Computed values

* Al2CoRu [P4/mmm]: PBE N(E) within ~0.2 eV of E_F 0.554 states/eV per atom, mean magnitude of the group velocity on the Fermi surface 3.966 10⁵ m/s, Hill-averaged shear modulus G_H 109.6 GPa, Hill Young's modulus E_H 275.4 GPa, C11 301.6 GPa, C12 124.2 GPa
* Cr2WN3 [P-6m2]: PBEsol N(E) within ~0.2 eV of E_F 0.698 states/eV per atom
* C1b SnPtMn: PBE N(E) within ~0.2 eV of E_F 0.645 states/eV per atom, mean magnitude of the group velocity on the Fermi surface 5.168 10⁵ m/s, spin polarisation near the Fermi level -25.30 %, largest local magnetic moment (spin contribution) 3.733 μ_B; vs measured: ordered moment 3.52 μB (cubic half-Heusler, for Mn, 2 K, powder neutron diffraction)
* CuCdInO3 [P3m1]: WC N(E) within ~0.2 eV of E_F 0.365 states/eV per atom
* Nb2TaHfN4 [P2/m], pressure: 5 GPa: LDA N(E) within ~0.2 eV of E_F 0.368 states/eV per atom
* ZrTiSiGe [Pmm2]: PBEsol N(E) within ~0.2 eV of E_F 0.412 states/eV per atom
* Ta3NbS8, sheet: PBEsol N(E) within ~0.2 eV of E_F 0.717 states/eV per atom
* CuIn2Sn2 [C2/c], -4.5% uniaxial strain along [010]: PBEsol N(E) within ~0.2 eV of E_F 0.402 states/eV per atom, strain energy per atom 8.429 meV/atom
* Al4TiLa [P6/mmm]: PW91 N(E) within ~0.2 eV of E_F 0.611 states/eV per atom
* CuSe [P42/mmc]: r2SCAN N(E) within ~0.2 eV of E_F 0.348 states/eV per atom, mean magnitude of the group velocity on the Fermi surface 7.412 10⁵ m/s
* Pd6GeSi2 [P-62m], +1% uniaxial strain along [11-20]: LAK N(E) within ~0.2 eV of E_F 0.241 states/eV per atom
* body-centered cubic Ta, pressure: 5 GPa: PBEsol N(E) within ~0.2 eV of E_F 1.317 states/eV per atom, mean magnitude of the group velocity on the Fermi surface 6.091 10⁵ m/s, unscreened plasma energy averaged over polarisation directions 9.044 eV, ρ × λ (directional average) 4.139 10⁻¹⁶ Ω m²; vs measured: Ta (Im-3m) at ambient pressure: plasma energy 7.2 eV (295 K, Drude fit)
* Pd [Fm-3m]: PW91 N(E) within ~0.2 eV of E_F 2.229 states/eV per atom, mean magnitude of the group velocity on the Fermi surface 2.778 10⁵ m/s, Hill-averaged shear modulus G_H 41.17 GPa, Hill Young's modulus E_H 114.3 GPa, C11 201.1 GPa, C12 154.3 GPa; vs measured: shear modulus 43 GPa (polycrystal, 298 K, coarse-grained, ultrasonic), Young's modulus 123 GPa (polycrystal, 293 K), C11 227.1 GPa (fcc, 298 K), C12 176.1 GPa (0 K, adiabatic)
* Ta2PdS5Se, 2D form, uniaxial ε = +1% along the shortest lattice translation: PBEsol N(E) within ~0.2 eV of E_F 0.154 states/eV per atom, strain energy per atom 1.068 meV/atom, in-plane uniaxial stress (+ tensile, − compressive) 1.051 N/m
* ordered Ta0.5Nb0.5O2 [Cmmm], pressure: 5 GPa: PBE N(E) within ~0.2 eV of E_F 0.493 states/eV per atom
* L12 Cu3Pd [Pm-3m], -2% biaxial strain parallel to (001): WC+SOC N(E) within ~0.2 eV of E_F 0.367 states/eV per atom
* Sn4C3Ge [P-4m2]: LDA N(E) within ~0.2 eV of E_F 0.112 states/eV per atom
* Si2GeSn [P3m1]: LDA N(E) within ~0.2 eV of E_F 0.247 states/eV per atom
* CsCl-type AlRu: r2SCAN N(E) within ~0.2 eV of E_F 0.757 states/eV per atom, mean magnitude of the group velocity on the Fermi surface 5.731 10⁵ m/s
* Ti4CN3 [Pm-3m], pressure: 7.5 GPa: PBEsol N(E) within ~0.2 eV of E_F 0.352 states/eV per atom
* Al3TiCo4 [Im-3m], using the Co4Al3Fe cell parameters: LDA N(E) within ~0.2 eV of E_F 0.519 states/eV per atom, largest local magnetic moment (spin contribution) 0.000 μ_B
* Pt [Fm-3m], pressure: 6 GPa: PBEsol N(E) within ~0.2 eV of E_F 1.714 states/eV per atom, mean magnitude of the group velocity on the Fermi surface 4.498 10⁵ m/s, unscreened plasma energy averaged over polarisation directions 9.082 eV, ρ × λ (directional average) 3.390 10⁻¹⁶ Ω m²; vs measured: Pt (Fm-3m) at ambient pressure: plasma energy 5.15 eV (Drude fit by eye to infrared optical constants)
* CoMnSr2O6 [P4/mmm], -0.5% biaxial strain parallel to (110): PBE N(E) within ~0.2 eV of E_F 0.587 states/eV per atom, spin polarisation near the Fermi level 6.98 %, largest local magnetic moment (spin contribution) 2.319 μ_B, strain energy per atom 0.508 meV/atom, avg. in-plane stress (+ = tension) -1.516 GPa
* Ni2PtPdSi4 [Pm], ε = +4.5% along [010], all other strain components zero: LDA+SOC N(E) within ~0.2 eV of E_F 0.277 states/eV per atom
* Ta2Co [Fm-3m]: PBE N(E) within ~0.2 eV of E_F 1.096 states/eV per atom, mean magnitude of the group velocity on the Fermi surface 3.420 10⁵ m/s, spin polarisation near the Fermi level 16.81 %, largest local magnetic moment (spin contribution) 0.568 μ_B
* CrLaGe2 [Cmcm]: PBE N(E) within ~0.2 eV of E_F 0.557 states/eV per atom, spin polarisation near the Fermi level -9.82 %, largest local magnetic moment (spin contribution) 3.182 μ_B
* Y2MgGe2 [P4/mbm]: PBEsol N(E) within ~0.2 eV of E_F 0.299 states/eV per atom
* CuZn3O4 [Cm]: r2SCAN N(E) within ~0.2 eV of E_F 0.514 states/eV per atom
* Nb2TaN3 [P-3m1], pressure: 10 GPa: LDA N(E) within ~0.2 eV of E_F 0.435 states/eV per atom
* SbAlP2 [R3m]: LDA (remark: doubtful) N(E) within ~0.2 eV of E_F 0.105 states/eV per atom
* AuIn [R-3m]: PBEsol N(E) within ~0.2 eV of E_F 0.349 states/eV per atom, total energy with respect to the Cm structure -57.81 meV/atom
* NbTi3ZrN5 [I4mm]: LAK N(E) within ~0.2 eV of E_F 0.384 states/eV per atom